optB88-vdW predicts that a neutral Al vacancy in LiPtAl2 in Fm-3m (32-atom cell) has a density of states within about 0.4 eV of the Fermi level of 0.278 states/eV per atom.
DFT (PBEsol) predicts that neutral Ge_Si (next to 3 Ge and 1 Si) in SiGe in #8 (biaxial ε_∥ = -2% in (11-20) ({110} in cubic indices), 32 atoms/cell) has a mean outward shift of the defect site's first shell of neighbours of 0.036 Å and a largest shift of a host atom of 0.042 Å.
hybrid DFT (HSE06) gives a neutral Hg vacancy in HgZnSSe in R3m (28-atom cell) (remark: doubtful: the moment doesn't fit the electron count, so bands are partly filled on this k-mesh) a calculated widest gap near the Fermi level of 1.359 eV, a calculated gap between filled and empty levels of 0.000 eV, a net spin moment of the cell of 1.25 μB and a largest spin moment on one atom of 0.224 μB.
DFT (PBE) gives neutral V_In in GaInSc₂O₆ in #146 (simulation box of 40 atoms) a calculated widest gap near the Fermi level of 3.181 eV and a calculated gap between filled and empty levels of 0.000 eV.
DFT (r2SCAN) gives InScCdSe₄ in #16 an energy of mixing from CdIn2Se4 and CdSc2Se4 in the P-42m structure of 12.02 meV/atom.
DFT (PBE) predicts that diamond cubic Si in #227 has a highest zone-centre vibration of the computed cell of 502.4 cm⁻¹.
HSE06@PBE gives a (11-20) slab of SnSi₅ in #156 (6.0 Å layer with hydrogen surface passivation) a calculated band gap of 2.11 eV.
SevenNet-0+D3(BJ) (machine-learned potential) gives In2SeS in P-3m1 an energy of formation of -0.55 eV/atom.
SevenNet-l3i5 (machine-learned potential) gives cubic LaAlO3 in Pm-3m a volume of 11.1 Å³/atom. Experimentally, LaAlO3 (Pm-3m) has a volume of 11.11 Å³/atom (diffraction).
DFT (PBEsol) predicts that SnGeSi in #12 has a lattice constant a of 13.79 Å, a lattice constant b of 4.118 Å, a lattice constant c of 5.892 Å, a density of 4.809 g/cm³, a mean distance to the nearest neighbour of 2.463 Å and a β of the conventional cell of 115.1 °.
DFT (PBE) gives Ni₂BaAs₂ in #12 a density of states within about 0.2 eV of the Fermi level of 0.696 states/eV per atom.
DFT (r2SCAN) predicts that a (10-10) slab of MoN in #194 (12.3 Å thick layer) has a density of states within about 0.2 eV of the Fermi level of 0.495 states/eV per atom.